Crystal  Space group  System  experimental value  Theory  Theoretical bandgap [eV]
GeSn  P$\bar{6}$m2  uniaxial [0001] strain of +1.5%  -  HSE06  0.0
2H-molybdenum(IV) telluride  -  uniaxial [1$\bar{1}$00] strain of -1%  unstrained MoTe2 (P63/mmc): band gap 0.94 eV (room-temperature photoluminescence)  r2SCAN0  1.9
CuHg$_{2}$InSe$_{4}$  I$\bar{4}$  +1% (001) biaxial strain  -  PBEsol  0.0
Mn2SnS4  Cmmm  +1.5% shear strain between [010] and [100]  -  HSE06  1.5
Ca$_{2}$LaNbO$_{6}$  R3  pressure: 4 GPa  -  PBEsol  3.8
calcium metagermanate perovskite  Pnma  -2.25% (100) biaxial strain  -  LDA  2.6
Br$_{2}$ClHRb$_{4}$  P2/m  -  -  PBEsol  3.5
In3GaSb2As2  P3m1  -  -  mBEEF  0.0
MgPb$_{2}$SSe$_{2}$  P$\bar{3}$m1  -  -  HSE06  1.0
LaPtAs  I41md  +3% biaxial strain in the (110) plane  -  HSE06  0.0
Bi$_{2}$CaGa$_{2}$O$_{7}$  R32  -  -  PBEsol+D3(BJ)  3.1
CaK$_{2}$S$_{4}$Sn$_{2}$  C2/m  +1.2% (100) biaxial strain  -  HSE06  1.6